Q: What does GW (G0W0@PBEsol) give for beta-Y2Si2O7 (space group C2/m) (+1% uniaxial strain along [001])?
A: The calculated direct band gap is 6.923 eV.

Task: estimate the HSE06@PBE result for Li2BeSiO4 (space group Pc).
Answer: calculated direct band gap 8.209 eV

Task: estimate the DFT-PBE result for a sheet of MgSnO2.
Answer: calculated direct band gap 3.148 eV

Q: What does DFT-HSE06 give for wurtzite AlSb?
A: The calculated direct band gap is 1.559 eV.
When AlSb (F-43m) is measured, the smallest direct gap is 2.21 eV (298 K).

Q: What does DFT-HSE06 give for TiZrPb2O6 (space group P4/mmm, tetragonal)?
A: The calculated direct band gap is 2.847 eV.

Task: estimate the DFT-PBE result for α-ZnSO4 ((100)-plane biaxial strain: -1%).
Answer: calculated direct band gap 3.904 eV

Q: What does r2SCANh give for ZnTe (space group P6_3mc, hexagonal) (ε_[0001] = +0.5%, uniaxial)?
A: The calculated direct band gap is 2.497 eV.
Experiment gives unstrained ZnTe (F-43m) a band gap of 2.39 eV (2 K).

Q: What does DFT-r2SCAN give for TiZrCd2O4S2 (space group I4mm, tetragonal)?
A: The calculated direct band gap is 1.467 eV.